Computed values

Q: What does DFT (LDA) give for K2TlAsCl6 [R3]?
A: The volume per atom is 29.0 Å³/atom.

Q: What does DFT-PBEsol give for FeCuO [P4/nmm] (remark: not the ground state)?
A: The volume per atom is 10.2 Å³/atom.

Task: estimate the TM result for orthorhombic-II ZrO2.
Answer: volume per atom 10.1 Å³/atom
In experiments on ZrO2 (P21/c), the volume is 11.74 Å³/atom (diffraction).

Task: estimate the PET-OMat-S+D3(BJ) (machine-learned potential) result for SrNbSbO6 [P312].
Answer: volume per atom 14.7 Å³/atom

Q: What does rev-vdW-DF2 give for Mn2Ge [P63/mmc] (-1% equibiaxial strain in (0001))?
A: The volume per atom is 12.3 Å³/atom.

Task: estimate the rigid-ion Morse (force field) result for SrCa2O3 [Immm].
Answer: volume per atom 15.9 Å³/atom

Task: estimate the DFT (LDA) result for SiS [Cmc21] (+1% equibiaxial strain in (010)).
Answer: volume per atom 20.9 Å³/atom

Task: estimate the DFT (LDA) result for SnCd2Zn2Te5 [R3m].
Answer: volume per atom 32.6 Å³/atom

Task: estimate the DFT (r2SCAN) result for Ca2AsF [Pmmn].
Answer: volume per atom 22.3 Å³/atom

Task: estimate the SevenNet-l3i5 (machine-learned potential) result for CdSiBr6 [R-3].
Answer: volume per atom 28.5 Å³/atom

Task: estimate the rVV10 result for CuF3 [C2/m] (-2.4% equibiaxial strain in (001)).
Answer: volume per atom 12.2 Å³/atom

Task: estimate the HSE06+D3(BJ) result for Sb2N2TeSe [P-1] (remark: doubtful: the cell isn't fully relaxed).
Answer: volume per atom 31.3 Å³/atom

Q: What does DFT-PBEsol give for Co4NiPtGa6 [I4/mmm] (P = 10 GPa)?
A: The volume per atom is 11.6 Å³/atom.

Task: estimate the mBEEF result for LiScNiPb [F-43m].
Answer: volume per atom 16.1 Å³/atom

Task: estimate the DFT (r2SCAN) result for CaZn2Al2 [P4/nmm].
Answer: volume per atom 19.2 Å³/atom

Q: What does PET-MAD-S 1.6 (machine-learned potential) give for LaRu2SiAs [I4mm] (-1% equibiaxial strain in (001))?
A: The volume per atom is 18.1 Å³/atom.

Task: estimate the MACE-MPA-0+D3(BJ) (machine-learned potential) result for rhombohedral Sb2Te3 (+0.8% [1-100] uniaxial strain).
Answer: volume per atom 31.6 Å³/atom
Measurements on unstrained Sb2Te3 (R-3m) find a volume of 31.97 Å³/atom (302 K, diffraction).

Q: What does rVV10 give for WZrS2Se2 [P3m1] (+0.8% equibiaxial strain in (0001))?
A: The volume per atom is 22.3 Å³/atom.

Q: What does DFT (r2SCAN) give for VWCu2 [Cmmm]?
A: The volume per atom is 13.1 Å³/atom.

Q: What does DFT-PBEsol give for In2GeTe [I-42d] (+1.6% equibiaxial strain in (001))?
A: The volume per atom is 32.7 Å³/atom.

Q: What does SevenNet-0 (machine-learned potential) give for HfTaMo2 [Fm-3m]?
A: The volume per atom is 17.7 Å³/atom.

Task: estimate the PET-MAD-S 1.6 (machine-learned potential) result for BaZrS3 [Pm-3m].
Answer: volume per atom 25.4 Å³/atom

Task: estimate the hybrid DFT (HSE06) result for Cs2PbClBr5 [I4mm].
Answer: volume per atom 38.6 Å³/atom

Q: What does r²SCAN+rVV10 give for NiO2F2 [P-1]?
A: The volume per atom is 10.8 Å³/atom.